Computed values

1. AlNi₂O₄ (Fd3̄m): r2SCAN formation energy per atom -1.86 eV per atom
2. Hf3Pd (P63/mmc), at 5 GPa: PBEsol average volume per atom 18.7 Å³/atom
3. Nb₂TiN₃ (Immm), -1% uniaxial strain along [001]: PBE maximum first-shell bond length around niobium 2.218 Å, ⟨ε⊥⟩ 0.322 %
4. half-Heusler NiTbSb: PBE largest local spin magnetic moment μ_spin 5.782 Bohr magnetons
5. W₂SSeTe₂ (P3m1), at 0.5 GPa: r²SCAN+rVV10 calculated Eg^dir 1.184 eV
6. wurtzite InAs (P6₃mc): r2SCAN average volume per atom 28.5 Å³/atom; vs measured: InAs (F-43m): volume 27.79 Å³/atom (diffraction)
7. Bi₂LuO₄Cl (P4/mmm), -1.5% biaxial strain in the (001) plane, other dimensions held: HSE06@PBE calculated band gap Eg 2.65 eV
8. TiSi₂O₆ (C2), +1.6% uniaxial strain along [010]: HSEsol calculated band gap Eg 6.06 eV
9. Cd4SSe2Te (P3m1): PBEsol lattice constant a 4.325 Å, c lattice constant 14.16 Å, density 5.556 g/cc, average nearest-neighbor distance ⟨dNN⟩ 2.615 Å
10. Fe₃Mn (C2/m), +1% biaxial strain in the (001) plane: PET-OMat-S (machine-learned potential) elastic strain energy 1.019 meV atom⁻¹, mean biaxial stress (tension positive) 1.467 GPa
11. Mn₁₂V₂P₇ (P6̄): PBE lattice constant a 9.045 Å, c lattice constant 3.518 Å
12. InLi3O2 (R-3m), at 7.5 GPa: PBE average volume per atom 14.0 Å³/atom
13. NaO4I (I41/a): AM05 calculated Eg^dir 1.985 eV
14. wurtzite CdTe, +3% biaxial strain in the (0001) plane, other dimensions held: PBE calculated band gap Eg 0.42 eV; vs measured: CdTe (wurtzite, P63mc): band gap 1.53 eV (nanostructure, micro-photoluminescence)
15. TiS₂ (P6₃/mmc): LDA (remark: doubtful) DOS within ~0.2 eV of EF 0.344 states/eV per atom
16. ordered Hf₀.₇₅Zr₀.₂₅N (Pm3̄m): PBEsol lowest optical phonon frequency at Γ (imaginary shown as negative) 147.8 cm-1
17. L12 NiPt₃ (Pm3̄m): PBE (remark: not the ground state; doubtful) magnetic moment 0.34 μ_B/atom
18. SnBaCO (P3m1), on the lattice of BaGeCO: HSE06 calculated band gap Eg 1.85 eV
19. CdMnS2 (Cm), +1.6% uniaxial strain along [100]: PET-OMat-S+D3(BJ) (machine-learned potential) elastic strain energy 0.760 meV atom⁻¹, σ_uniaxial (tensile > 0) 0.683 GPa
20. SnGeS2 (P4/mmm): AM05 calculated band gap Eg 0.00 eV
21. AlZrB₄ (Pmmm), -1% biaxial strain in the (001) plane: PET-MAD-S 1.6 (machine-learned potential) (remark: without LO-TO splitting) highest-frequency Γ mode without LO–TO splitting 866 cm-1
22. HfZr2TiO8 (I-42m), -3% biaxial strain in the (110) plane: r2SCAN lowest optical phonon frequency at Γ (imaginary shown as negative) 69.12 cm-1
23. HfGeO₄ (Pc): WC (remark: doubtful: it includes the strain energy of another functional's geometry) formation energy per atom -2.67 eV per atom
24. 3R-WS2 (R3m), +1% biaxial strain in the (10-10) plane: rev-vdW-DF2 elastic strain energy 1.463 meV atom⁻¹, mean biaxial stress (tension positive) 1.400 GPa
25. AlGa₅N₅P (P3m1): PBEsol lattice constant a 3.260 Å, c lattice constant 16.22 Å, density 5.304 g/cc, average nearest-neighbor distance ⟨dNN⟩ 1.970 Å, minimum distance from P to its nearest neighbors 2.211 Å, maximum first-shell bond length around phosphorus 2.361 Å
26. CsAuCuCl3 (Ama2): WC formation energy per atom -0.99 eV per atom
27. PtHfSi (F4̄3m), on the lattice of TiPtSi: revPBE calculated Eg^dir 2.256 eV
28. Mo₂WTaS₈ (P6̄m2): r2SCAN (remark: doubtful) DOS within ~0.4 eV of EF 0.170 states/eV per atom
29. CoNi2Si6 (I4/mmm): PBEsol DOS within ~0.2 eV of EF 0.163 states/eV per atom
30. WTa₃Si₈ (C2): PET-OMat-S (machine-learned potential) (remark: doubtful) isotropic shear modulus μ (Hill approximation) 63.91 GPa, isotropic Young's modulus in the Voigt–Reuss–Hill (VRH) scheme 170.2 GPa, VRH Poisson's ratio 0.332, longitudinal wave speed cL in a polycrystal 5.333 km/s, S-wave velocity of the polycrystalline material 2.676 km/s, Debye temperature from elastic constants 364.3 K
31. TiSi₄C₅ (R3m), at 2 GPa: r²SCANh calculated Eg^dir 2.381 eV
32. AlBN₂ (P6̄m2), at 1 GPa: PBE+D3(BJ) (remark: without LO-TO splitting) highest-frequency Γ mode without LO–TO splitting 1239 cm-1